Calculated properties

crystal	space group	system	theory	remark	result	lab value
B1 zirconium(III) nitride	-	-	PBEsol	-	elastic constant C44 124.0 GPa	C44 138 GPa (rock salt)
PtNiAl	P3m1	-	PET-OMat-S (machine-learned potential)	-	elastic constant C44 61.16 GPa; Poisson's ratio (Hill average) 0.345; longitudinal speed of sound in a polycrystal 4.700 km/s; transverse speed of sound in a polycrystal 2.286 km/s; elastic Debye temperature 319.9 K	-
ordered Sn0.5Si0.5C	R3m	-	SevenNet-l3i5 (machine-learned potential)	-	elastic constant C44 81.14 GPa	-
PbSiGe2	R3m	-	SevenNet-0 (machine-learned potential)	doubtful: it relaxed to a cell whose proportions differ from the given one's by over 8%	elastic constant C44 8.27 GPa; Poisson's ratio (Hill average) 0.400; longitudinal speed of sound in a polycrystal 3.041 km/s; transverse speed of sound in a polycrystal 1.244 km/s; elastic Debye temperature 138.6 K	-
fluorite-type Al2Cu	-	-	PBEsol	-	elastic constant C44 65.20 GPa; Poisson's ratio (Hill average) 0.262; longitudinal speed of sound in a polycrystal 6.630 km/s; transverse speed of sound in a polycrystal 3.768 km/s; elastic Debye temperature 497.6 K	Al2Cu (I4/mcm): Poisson's ratio 0.34, Debye temperature 402 K (single crystal, from elastic constants, pulse-echo-overlap elastic constants at 4.2 K)
cubic niobium(III) nitride	-	-	optB88-vdW	-	elastic constant C44 74.84 GPa; Poisson's ratio (Hill average) 0.318; longitudinal speed of sound in a polycrystal 7.666 km/s; transverse speed of sound in a polycrystal 3.959 km/s; elastic Debye temperature 594.0 K	C44 117 GPa (295 K, neutron scattering), Poisson's ratio 0.26 (sound velocity), Debye temperature 363 K (calorimetric, heat capacity); NbN (hexagonal epsilon-NbN, P63/mmc): longitudinal speed of sound 8.77 km/s (ceramic, 300 K, ultrasonic interferometry), transverse speed of sound 4.91 km/s (ceramic, 300 K, ultrasonic interferometry)
ScGa	Pm-3m	-	PBE	-	elastic constant C44 65.19 GPa; Poisson's ratio (Hill average) 0.320	-
wurtzite indium monoarsenide	P6_3mc	-	GFN1-xTB (tight binding)	-	elastic constant C44 11.22 GPa; Poisson's ratio (Hill average) 0.373; Vickers hardness (empirical estimate) 2.212 GPa; longitudinal speed of sound in a polycrystal 3.599 km/s; transverse speed of sound in a polycrystal 1.617 km/s; elastic Debye temperature 178.6 K	InAs (F-43m): Poisson's ratio 0.3, Knoop hardness 4.22 GPa, longitudinal speed of sound 4.35 km/s, transverse speed of sound 2.35 km/s; InAs (sphalerite, F-43m): Debye temperature 249 K
hcp cobalt metal	-	-	PET-OMat-S (machine-learned potential)	-	elastic constant C44 80.31 GPa; Poisson's ratio (Hill average) 0.244; longitudinal speed of sound in a polycrystal 5.505 km/s; transverse speed of sound in a polycrystal 3.205 km/s; elastic Debye temperature 479.1 K	C44 75 GPa (single crystal, ultrasound), Poisson's ratio 0.32 (single crystal, Voigt-Reuss average of measured single-crystal constants), longitudinal speed of sound 5.88 km/s (293 K), transverse speed of sound 3037 m/s (hcp, polycrystal), Debye temperature 385 K (hexagonal, mean value)
fcc copper	-	-	PBE	-	elastic constant C44 81.92 GPa; Poisson's ratio (Hill average) 0.338; longitudinal speed of sound in a polycrystal 4.929 km/s; transverse speed of sound in a polycrystal 2.437 km/s; elastic Debye temperature 357.0 K	C44 75.7 GPa (fcc), Poisson's ratio 0.34 (isotropic), longitudinal speed of sound 4660 m/s, or 4.66 km/s (ultrasonic), transverse speed of sound 2.26 km/s (293 K, isotropic solid), Debye temperature 315 K (3-layer polytype, calorimetric, fitted where Cm = half of 3R)
CdCoO2	P-4m2	-	PET-OMat-S (machine-learned potential)	not the ground state	elastic constant C44 33.44 GPa; Poisson's ratio (Hill average) 0.398; longitudinal speed of sound in a polycrystal 4.901 km/s; transverse speed of sound in a polycrystal 2.015 km/s; elastic Debye temperature 278.7 K	-
NaGaS2	I4/mcm	-	PET-OMat-S (machine-learned potential)	-	elastic constant C44 11.11 GPa; Poisson's ratio (Hill average) 0.311; longitudinal speed of sound in a polycrystal 3.971 km/s; transverse speed of sound in a polycrystal 2.080 km/s; elastic Debye temperature 251.9 K	-
L12 TiZn3	-	-	PBEsol	-	elastic constant C44 85.12 GPa; Poisson's ratio (Hill average) 0.311; longitudinal speed of sound in a polycrystal 5.048 km/s; transverse speed of sound in a polycrystal 2.646 km/s; elastic Debye temperature 362.4 K	-
FePd3Co3Al	P-4m2	-	PET-OMat-S (machine-learned potential)	-	elastic constant C44 85.38 GPa	-
CdPbSeTe	P3m1	-	PBE	-	elastic constant C44 -2.06 GPa	-
wurtzite indium monophosphide	P6_3mc	-	GFN1-xTB (tight binding)	-	elastic constant C44 20.28 GPa; Poisson's ratio (Hill average) 0.333; Vickers hardness (empirical estimate) 3.854 GPa; longitudinal speed of sound in a polycrystal 4.739 km/s; transverse speed of sound in a polycrystal 2.373 km/s; elastic Debye temperature 265.1 K	InP (F-43m): Poisson's ratio 0.36, nanoindentation hardness 6.41 GPa, transverse speed of sound 3.08 km/s; InP (zincblende, F-43m): longitudinal speed of sound 5.13 km/s (300 K), Debye temperature 321 K (300 K)
MnCrP2	P-3m1	-	PET-OMat-S (machine-learned potential)	-	elastic constant C44 196.0 GPa; Poisson's ratio (Hill average) 0.263; longitudinal speed of sound in a polycrystal 6.907 km/s; transverse speed of sound in a polycrystal 3.920 km/s; elastic Debye temperature 559.8 K	-
In2NP	P-4m2	-	PET-MAD-S 1.6 (machine-learned potential)	-	elastic constant C44 43.99 GPa; Poisson's ratio (Hill average) 0.325; Vickers hardness (empirical estimate) 5.461 GPa; longitudinal speed of sound in a polycrystal 4.971 km/s; transverse speed of sound in a polycrystal 2.529 km/s; elastic Debye temperature 310.0 K	-
Cd3STe2	P3m1	-	Stillinger-Weber (force field)	-	elastic constant C44 22.43 GPa; Poisson's ratio (Hill average) 0.283; longitudinal speed of sound in a polycrystal 3.765 km/s; transverse speed of sound in a polycrystal 2.071 km/s; elastic Debye temperature 219.4 K	-
W2TeO9	P-3m1	-	PET-OMAD-S (machine-learned potential)	-	elastic constant C44 204.5 GPa; Poisson's ratio (Hill average) 0.264; longitudinal speed of sound in a polycrystal 7.739 km/s; transverse speed of sound in a polycrystal 4.380 km/s; elastic Debye temperature 601.8 K	-
GaP (gallium monophosphide)	P6_3mc	cell parameters taken from InP	GFN1-xTB (tight binding)	-	elastic constant C44 25.53 GPa; Poisson's ratio (Hill average) 0.135; longitudinal speed of sound in a polycrystal 4.625 km/s; transverse speed of sound in a polycrystal 3.003 km/s; elastic Debye temperature 328.1 K	unstrained GaP (F-43m): Poisson's ratio 0.31 (single crystal), longitudinal speed of sound 6.32 km/s (298 K), transverse speed of sound 3.75 km/s, Debye temperature 446 K (300 K)
ordered Si0.5Ge0.3Sn0.2	R3m	-	MACE-MPA-0 (machine-learned potential)	-	elastic constant C44 28.81 GPa; Poisson's ratio (Hill average) 0.304; Vickers hardness (empirical estimate) 4.817 GPa; longitudinal speed of sound in a polycrystal 5.225 km/s; transverse speed of sound in a polycrystal 2.775 km/s; elastic Debye temperature 320.6 K	-
MoVAl	I4mm	-	PET-OMat-S (machine-learned potential)	-	elastic constant C44 65.25 GPa; Poisson's ratio (Hill average) 0.322; longitudinal speed of sound in a polycrystal 6.235 km/s; transverse speed of sound in a polycrystal 3.198 km/s; elastic Debye temperature 432.9 K	-
Pb3SnSTe3	P4/mmm	-	SevenNet-l3i5 (machine-learned potential)	-	elastic constant C44 11.27 GPa; Poisson's ratio (Hill average) 0.276; longitudinal speed of sound in a polycrystal 3.007 km/s; transverse speed of sound in a polycrystal 1.672 km/s; elastic Debye temperature 173.2 K	-